Computed values

According to r2SCAN, AlGeSe (space group R-3m) (gap: own, wavelength: 589, thickness: 500) has a theoretical absorption onset offset E_onset − Eg of 0.58 eV, a theoretical Kane energy at the minimum direct band gap of 1.59 eV, a polarization anisotropy of the absorption onset of 0.57 eV, an optical absorption coefficient α at 589 nm of 1.57 per μm and a maximum theoretical power conversion efficiency (PCE) of a solar absorber layer 500 nm thick of 20.2 %.
According to PBEsol, Rh2S (space group Fm-3m) has a volume per atom of 14.0 Å³/atom.
At the r2SCAN+rVV10 level, Bi2Co2NbSc (space group I-42d) shows a ΔHf of -0.29 eV atom⁻¹.
At the HSE06 level, Zn2YbP2 (space group P-3m1) shows a theoretical lowest direct bandgap of 1.44 eV.
At the PBEsol, Reuss's bound at 300 K level, CrB4 (space group Pnnm) shows a PBEsol-calculated K_Reuss at 300 K of 264 GPa. As measured, it has a bulk modulus of 230 GPa (powder, high-pressure X-ray diffraction).
According to Boltzmann equation in PET-MAD (on a structure that the potential relaxed and DFT didn't), P2-CoNaO2 (space group P6_3/mmc) (temperature: 300) has a phonon mean free path at 50% cumulative lattice thermal conductivity at 300 K (BTE, machine-learning potential) of 42.4 nm.
According to optB86b-vdW, In3TlBr4 (space group Pmm2) has a magnetic moment of 0.00 μB per atom.
According to PBEsol, PdRuSrAs2 (space group I-4m2) has a volume per atom of 19.6 Å³/atom.